ordered Ta<sub>1.5</sub>Nb<sub>0.5</sub>CSe<sub>2</sub> in No. 8 was studied in LDA, where its density of states within about 0.4 eV of the Fermi level equals 0.220 states/eV per atom.
Zr<sub>4</sub>In in No. 87 was studied in PBEsol, where its density of states within about 0.4 eV of the Fermi level equals 1.132 states/eV per atom and its highest zone-centre vibration of the computed cell equals 199.1 cm⁻¹.
Pd2InGaSn2 in P-4m2 was studied in PBEsol, where its density of states within about 0.4 eV of the Fermi level equals 0.369 states/eV per atom, its highest zone-centre vibration of the computed cell equals 190.7 cm⁻¹ and its energy of mixing from PdInSn and PdGaSn in the F-43m structure equals 7.052 meV/atom.
In experiments on LaMn2Ge2 (I4/mmm), the ordered moment is 3.13 μB (for Mn, roughly, the total of in-plane spiral and ferromagnetic components, at 28 K, by neutron diffraction, on a powder). Within r2SCAN, LaMn<sub>2</sub>Ge<sub>2</sub> in No. 69 is found to have a density of states within about 0.4 eV of the Fermi level of 0.485 states/eV per atom, a spin polarisation near the Fermi level of -46.26 % and a largest spin moment on one atom of 4.000 μB.
Within r2SCAN+rVV10, MgTa<sub>2</sub>O<sub>5</sub> in No. 63 is found to have a density of states within about 0.4 eV of the Fermi level of 0.123 states/eV per atom.
PdCuIn2 in P-3m1 was studied in r2SCAN, where its density of states within about 0.4 eV of the Fermi level equals 0.408 states/eV per atom and its highest zone-centre vibration of the computed cell equals 219.6 cm⁻¹.
Within WC, CrRh in No. 123 is found to have a density of states within about 0.4 eV of the Fermi level of 1.098 states/eV per atom.
TiVRhPt in Pmmm was studied in r2SCAN+SOC, where its density of states within about 0.4 eV of the Fermi level equals 1.058 states/eV per atom.